DFT results

cubic Laves phase CaRh2 by r²SCAN+rVV10 → cell volume per atom 17 Å3/atom
GeSiS4 (space group No. 82), Al at the Si position by the study of a defect (r²SCAN, against HSE06's band edges, with one trapped carrier's self-interaction removed) → energy of formation of the defect with the Fermi energy at the gap centre, in the growth limit that favours it 0.32 eV
HfMoC2 (space group No. 160), temperature: 1600 by PET-MAD, by classical dynamics at 300 K → linear expansion coefficient α at 300 K from uMLIP molecular dynamics 5.6 ×10⁻⁶ K⁻¹
lanthanum copper oxytelluride (space group No. 129) by HSEsol → E_f -2.1 eV per atom
BaNiO2 (space group No. 63), Cl interstitial defect by r²SCAN+U → binding energy of a single interstitial Cl atom 0.77 eV, effective volume of one added chlorine atom 30.1 Å^3, change in total cell magnetisation on addition of one chlorine atom 4.99 μ_B
orthorhombic diantimony triselenide by the study of doping limits (r²SCAN+rVV10, against HSE06's band edges) → n-type doping limit below the CBM 0.33 eV, VBM-referenced Fermi energy at the hole-doping limit 0.09 eV
(100)-oriented Ca3AlAs3 surface (space group No. 62) by DFT-r2SCAN → CH4 adsorption energy ΔE_ads in the molecular state from r2SCAN -0.17 eV
Sc4GaS2 (space group Cmcm) by r²SCAN+rVV10 → E_f -1.5 eV per atom
La2AlRuO6 (space group No. 148) by DFT-r2SCAN → largest site-resolved magnetic moment 0.59 μ_B, μ_0M_s 0.00 T, energy of the lowest non-ferromagnetic order relative to the ferromagnetic state -2 meV per magnetic atom
MgInGaO4 (space group No. 91), ion: Cu, by: interstitial, directions: 1 by HSE06 (on a learned potential's structures, which DFT didn't relax again where its forces were small, with any size correction from that potential's own relaxations, and in HSE06's lattice) → HSE06 diffusion barrier for interstitial copper along the most favourable path 0.476 eV
NdMg5Ni (space group Cmcm), (011) surface, no spin by DFT-PBEsol → WF 3.2 eV
HfTaSe (space group P4/nmm) by rev-vdW-DF2 → E_f -0.8 eV per atom
Ag8Cd15Al8WO32 (space group No. 82) by DFT-HSE06 → calculated E_gap 0.0 eV
(0001)-oriented Zr4SiC2 surface (space group No. 194) by RPBE (remark: on (0001), with the saddle 0.17 eV below the gas) → dissociative adsorption barrier of gas-phase NH3 (RPBE) 0.00 eV
(321)-oriented Ta3Rh surface (space group No. 223) by DFT-r2SCAN → E_surf 3.0 J m⁻²
Mn2Se3 (space group No. 148) by DFT-r2SCAN → rigidity modulus 23 GPa, Young's modulus 59 GPa
Pb7ZnGa16Te16Se16 (space group No. 1) by DFT-PBEsol → E_f -0.4 eV per atom
Fe5AlSi4 (space group P4/mmm), interstitial Ni by DFT-r2SCAN (remark: with the framework broken) → binding energy of a single interstitial Ni atom -5.14 eV
InHf3N2 (space group No. 194), dilute limit of O doping by DFT-r2SCAN → enthalpy of solution of O substituting for N -4.61 eV, enthalpy of solution of O substituting for N at the solubility limit 0.90 eV, change in supercell volume on replacing one nitrogen atom with oxygen 0.5 Å^3
Ba6ZrNb4O18 (space group R-3m) by DFT-HSE06 → magnetic moment per atom 0.0 μB/atom
Sr3Ga2O6 (space group R-3) by DFT-r2SCAN → magnetic moment per atom 0.0 μB/atom
hexagonal dilithium peroxide (space group No. 194) by DFT-HSE06 → magnetic moment per atom 0.0 μB/atom
HfTaN2 (space group P4/mmm), (110) surface by DFT-r2SCAN → WF 2.5 eV
Ta2Mo5 (space group R-3m), (0001) surface by DFT-r2SCAN → WF 3.9 eV
calcium dihydroxide (space group No. 164) by a hybrid's calculation of manganese's light (HSE06 ΔSCF on r²SCAN+U's structure, scaled to measurement) → luminescence energy of divalent manganese 1.627 eV
LuCuO3 (space group No. 62) by r²SCAN+U → magnetic moment per atom 0.0 μB/atom
Gd2MgPtO6 (space group No. 14) by DFT-r2SCAN → largest site-resolved magnetic moment 6.85 μ_B, μ_0M_s 0.00 T, energy of the lowest non-ferromagnetic order relative to the ferromagnetic state -1 meV per magnetic atom
SrBi16Ni7O48 (space group No. 12) by r²SCAN+U → E_f -1.1 eV per atom
WB4 (space group P63/mmc), (10-10) surface by r²SCAN+rVV10 → WF 5.5 eV
D03 Fe3Co (space group Fm-3m), (210) surface by DFT-r2SCAN → WF 4.2 eV
CuInAl4S8 (space group No. 216) by DFT-r2SCAN → E_f -1.1 eV per atom
CsAu2Bi2 (space group No. 12), neutral Bi monovacancy by r²SCAN+rVV10 → change in net magnetic moment per vacancy 0.00 μ_B